{"formula": "monoclinic ZnPb5S5Te", "sg": "Cm", "xc": "PET-OMat-S (machine-learned potential)", "minimum optical phonon frequency ω_min at the Γ point (imaginary modes negative) [cm⁻¹]": 29.95}
{"formula": "tetragonal Li2AlInSe4 (lithium aluminum indium selenide)", "sg": "I-4", "xc": "HISS", "calculated E_gap [eV]": 3.71}
{"formula": "Ti2RhCuAl2", "sg": "P-6m2", "xc": "MACE-MPA-0 (machine-learned potential)", "remark": "without LO-TO splitting", "ω_max(Γ) [cm⁻¹]": 345}
{"formula": "PbSi3C3Sn", "sg": "Pm", "case": "-2% biaxial strain in the (001) plane", "xc": "DFT (PBEsol)", "minimum optical phonon frequency ω_min at the Γ point (imaginary modes negative) [cm⁻¹]": 67.29}
{"formula": "high-pressure δ-V2O5", "case": "+4.5% [001]/[010] shear strain", "xc": "N12", "strain energy E_s [meV per atom]": 2.221, "tangential stress [GPa]": 1.546}
{"formula": "cubic MnBa2TeO6", "sg": "Fm-3m", "case": "(001) biaxial strain, ε = -1.5%", "xc": "MACE-MPA-0 (machine-learned potential)", "remark": "not the ground state; without LO-TO splitting", "ω_max(Γ) [cm⁻¹]": 686}
{"formula": "BaAg2Si2", "sg": "I4/mmm", "xc": "SevenNet-l3i5 (machine-learned potential)", "average volume per atom [Å³/atom]": 22.2}
{"formula": "ScIn2GaN4", "sg": "C2/m", "xc": "DFT (r2SCAN)", "calculated minimum direct band gap [eV]": 1.741}
{"formula": "tetragonal SrTiPt2Ga intermetallic", "sg": "I-4m2", "case": "(001) biaxial strain, ε = -1.5%", "xc": "LAK", "density of states N(E) averaged over approximately E_F ± 0.2 eV [states/eV per atom]": 0.896, "strain energy E_s [meV per atom]": 4.276, "mean biaxial stress (tension positive) [GPa]": -2.183}
{"formula": "trigonal Sc3Zn2Al intermetallic", "sg": "P-3m1", "xc": "PET-MAD-S 1.6 (machine-learned potential)", "compression modulus [GPa]": 73}
{"formula": "monoclinic Al3GaPAs3", "sg": "Cm", "case": "(010) biaxial strain, ε = -1%", "xc": "GFN1-xTB (tight binding)", "strain energy E_s [meV per atom]": 1.710, "mean biaxial stress (tension positive) [GPa]": -1.253}
{"formula": "cubic Ba3CaAu intermetallic", "sg": "Pm-3m", "xc": "DFT (r2SCAN)", "density of states N(E) averaged over approximately E_F ± 0.2 eV [states/eV per atom]": 1.022, "direction-averaged Drude plasma frequency [eV]": 2.432, "bulk resistivity × MFP, directional mean [10⁻¹⁶ Ω m²]": 35.59}
{"formula": "tetragonal Ag2Sc2Sr3O5Se2", "sg": "I4/mmm", "xc": "DFT (PBEsol)", "calculated E_gap [eV]": 1.30, "lab value": "band gap 2.4 eV (polycrystal, 295 K, diffuse reflectance)"}
{"formula": "monoclinic Ga2AlP2Sb", "sg": "Cm", "case": "(100) biaxial strain, ε = +2%", "xc": "DFT (PBEsol)", "remark": "doubtful", "total (electronic + ionic) dielectric constant": 14.4}
{"formula": "triclinic Mo8FeW intermetallic", "sg": "P-1", "xc": "DFT (r2SCAN)", "remark": "not the ground state; without LO-TO splitting", "ω_max(Γ) [cm⁻¹]": 265}
{"formula": "tetragonal Ca3AlN3 (calcium aluminum nitride)", "sg": "P4/mmm", "case": "-1% uniaxial strain parallel to [001]", "xc": "DFT (r2SCAN)", "cell parameter a [Å]": 3.557, "lattice parameter c [Å]": 8.929, "volumetric mass density [g/cm³]": 2.782, "average nearest-neighbour interatomic distance [Å]": 2.084, "smallest first-neighbour distance of nitrogen [Å]": 1.745, "longest N bond length in the first coordination shell [Å]": 2.515, "lab value": "unstrained Ca3AlN3 (monoclinic, P21/c): density 2.993 g/cm³ (single crystal, calculated from X-ray cell)"}